ZnO (F-43m) by LDA => V/N 11.2 Å^3/atom [expt.: ZnO (P63mc): volume = 11.80 Å³/atom (diffraction)]
PdIr (P-6m2) by HSE06 => V/N 14.3 Å^3/atom
HfSi6C2Ge5 (R3m) by HSE06 => V/N 18.8 Å^3/atom
Pt7Ag (Fm-3m) by N12 => V/N 15.3 Å^3/atom
Al4As3Sb (Pmm2), at 3 GPa by r2SCAN => V/N 23.5 Å^3/atom
CdGeN2 (I-42d) by r2SCAN => V/N 13.0 Å^3/atom
SnCSi3 (Cm) by PBEsol => V/N 17.7 Å^3/atom
Na2Li4AcScP4 (C2/m) by HSE06 => V/N 18.3 Å^3/atom
TaMoSi2P2 (P4mm) by r2SCAN => V/N 14.7 Å^3/atom
MoWBa2O8 (I-4) by vdW-DF-cx+U => V/N 16.5 Å^3/atom
Rh3PtSr2 (R-3m) by r2SCAN+SOC => V/N 19.1 Å^3/atom
MnLiCl6 (C2/m) by rVV10 => V/N 22.1 Å^3/atom
Sn2RbCsO3 (R-3m), (10-10) in-plane biaxial strain of -1.6% by SCAN+rVV10 => V/N 23.7 Å^3/atom
rock-salt HgO (Fm-3m) by LDA => V/N 13.7 Å^3/atom [expt.: HgO (Imm2): volume = 16.13 Å³/atom (diffraction)]
Ga4SrBaS4Se4 (C222), at p = 4 GPa by PBEsol => V/N 23.3 Å^3/atom
TiAgYS4 (Imma) by r2SCAN => V/N 22.1 Å^3/atom